* orthorhombic silicon(IV) sulfide: OFR2 volume 25.2 Å³/atom [experimental value: volume = 24.96 Å³/atom (diffraction)]
* AlB2-type chromium diboride in P6/mmm: HSE06+D3 volume 7.7 Å³/atom [experimental value: volume = 7.82 Å³/atom (diffraction)]
* RbH2PO4 in I-42d: r2SCAN0 volume 12.8 Å³/atom [experimental value: RbH2PO4 (Fdd2): volume = 13.04 Å³/atom (diffraction)]
* tetragonal LiOH (anhydrous lithium hydroxide) in P4/nmm: MACE-MPA-0 (a learned potential that was trained on PBE), at its own relaxed structure and not DFT's formation energy -1.52 eV/atom [experimental value: formation enthalpy = -487.4 kJ/mol (powder, 298.15 K, solution calorimetry in water)]
* monoclinic tungsten(IV) oxide: HSEsol volume 10.8 Å³/atom [experimental value: volume = 11.09 Å³/atom (diffraction)]
* Ni2B in I4/mcm: r2SCAN+D3 volume 8.4 Å³/atom [experimental value: volume = 8.82 Å³/atom (diffraction)]
* α-Mg3Bi2 in P-3m1: PBE+D3 volume 27.1 Å³/atom
* double perovskite tricalcium tungstate: revTPSS formation energy -2.83 eV/atom [experimental value: formation enthalpy = -2930 kJ/mol (298 K, thermochemical tables)]